Simulation summary

1. Ir₂CrGa in No. 123: DFT-r2SCAN ε_1 at 633 nm 1.8, imaginary relative permittivity (2nk) at 633 nm 24
2. LaPdCu₂ in No. 63: DFT-r2SCAN electric field gradient V_zz at La 5.18 ×10²¹ V/m², asymmetry parameter of the electric field gradient at La 0.16, absolute value of the nuclear quadrupole coupling constant of lanthanum 25.8 MHz, highest ν_NQR(La) 5.51 MHz, electric field gradient V_zz at Pd 10.8 ×10²¹ V/m², asymmetry parameter of the electric field gradient at Pd 0.17
3. TlBCl₄ in No. 114: r²SCAN+rVV10 electron effective mass m* 1.00 m_0
4. Pd₅AlGe in No. 123: DFT-r2SCAN average interband ε₂ between 800 and 2500 nm 25
5. Ra₄Hf₃S₁₀ in No. 139: r²SCAN+rVV10 E_f -2.17 eV/atom
6. KNaFe₂I₈ in No. 12: r²SCAN+U+rVV10 ΔE_hull 85 meV/atom, density ρ 3.89 g/cm³, energy of formation including the spin-orbit interaction -0.654 eV/atom
7. Cr₄GaAlC₂ in No. 187: DFT-r2SCAN (remark: metallic, and in good metals electrons carry most of the heat) bulk modulus divided by modulus of rigidity 1.31, longitudinal elastic wave velocity (v_l) 7.45 km s⁻¹, S-wave velocity V_S 4.59 km s⁻¹, average speed of sound 5.06 km s⁻¹, Debye temperature T_D 671 K, κ_min 1.8 W/(m·K)
8. La₂Ni₃Ga₆ in No. 189: DFT-r2SCAN Ga 4s orbital occupancy per atom 1.1, band center ε_4s − E_F of occupied Ga states -6.23 eV, Ga 4p orbital occupancy per atom 2.1, band center ε_4p − E_F of occupied Ga states -3.12 eV
9. Mg₂SiO₄ in No. 164: DFT-r2SCAN bulk modulus divided by modulus of rigidity 1.69, longitudinal elastic wave velocity (v_l) 8.37 km s⁻¹, S-wave velocity V_S 4.82 km s⁻¹, average speed of sound 5.35 km s⁻¹, Debye temperature T_D 729 K, κ_min 2.1 W/(m·K) [lab value: Mg2SiO4 (Pnma): transverse speed of sound 5.03 km/s (300 K, isotropic average, from elastic constants), mean speed of sound 5.553 km/s (measured elastic constants); Mg2SiO4 (forsterite, Pnma): longitudinal speed of sound 8.53 km/s (synthetic specimen); Mg2SiO4 (α, Pnma): Debye temperature 763 K (298 K, from elastic constants)]
10. LaGdCu₂O₄ in No. 164: DFT-r2SCAN magnetization M 0.00 μB per atom
11. ScHfIrZn in No. 216: DFT-r2SCAN plasma energy ħω_p 3.06 eV, Fermi velocity v_F (rms) 4.04 ×10⁵ m/s, ρλ 23.3 ×10⁻¹⁶ Ω m²
12. TlScIn₂Br₆ in No. 148: DFT-HSE06 theoretical minimum vertical gap between the valence and conduction bands 3.24 eV, theoretical electronic band gap E_g with SOC included 3.14 eV, theoretical E_g^dir (with SOC) 3.14 eV